Ba2ZnO3 (Immm) was studied in hybrid DFT (HSE06), where its calculated band-gap energy equals 3.38 eV.
Sc₃Al₃PNO₆ (Cm, #8) was studied in DSH, where its calculated band-gap energy equals 3.47 eV.
rhombohedral Ca3SiO5 (R3m) (-3.6% biaxial strain in the (10-10) plane, other dimensions held) was studied in hybrid DFT (HSE06), where its calculated band-gap energy equals 4.89 eV.
Within hybrid DFT (HSE06), AuPd (I41/amd) (on the lattice of AuCu) is found to have a calculated band-gap energy of 0.00 eV.
Within HSEsol, Cd₂AuAg (Fm-3m, #225) is found to have a calculated band-gap energy of 0.00 eV.
AuB (I4/mmm, #139) (in the PtB lattice) was studied in hybrid DFT (HSE06), where its calculated band-gap energy equals 0.00 eV.
Within HISS+SOC, Al₄NP₂As (Pmm2, #25) (+1% uniaxial strain parallel to [001]) is found to have a calculated band-gap energy of 1.80 eV.
ordered Sn₀.₁₂₅Si₀.₈₇₅ (Amm2, #38) (+2.25% uniaxial strain parallel to [001]) was studied in hybrid DFT (HSE06), where its calculated band-gap energy equals 0.63 eV.
In experiments on HgS (F-43m), the optical gap is 0.54 eV (film, absorption edge from transmission and reflection). Within DFT (r2SCAN), β-mercuric sulfide (F-43m, #216) (+1% uniaxial strain parallel to [001]) is found to have a calculated band-gap energy of 0.00 eV.
In₃P₂As (C222, #21) was studied in r2SCAN+SOC, where its calculated band-gap energy equals 0.64 eV.
In₂AlP₂Sb (P3m1, #156) was studied in hybrid DFT (HSE06), where its calculated band-gap energy equals 0.94 eV.
AuCd (R-3m, #166) was studied in DFT (PBEsol), where its calculated band-gap energy equals 0.00 eV.
When TaPt (phase not stated) is measured, the band gap is 0 eV (a metal, no gap). Within DFT (LDA), TaPt (P4/nmm) is found to have a calculated band-gap energy of 0.00 eV.
Sr₂ZrAlO₆ (Fm-3m, #225) was studied in TM, where its calculated band-gap energy equals 0.00 eV.
In experiments on unstrained Mg3In (AuCu3 type, Pm-3m), the band gap is 0 eV (a metal, no gap). Within r2SCAN-L, Mg₃In (P6₃/mmc, #194) (in the Ti₃In lattice) is found to have a calculated band-gap energy of 0.00 eV.
Within hybrid DFT (HSE06), Na₂PbHgCl₆ (R3, #146) (-1.5% uniaxial strain parallel to [1-100]) is found to have a calculated band-gap energy of 3.35 eV.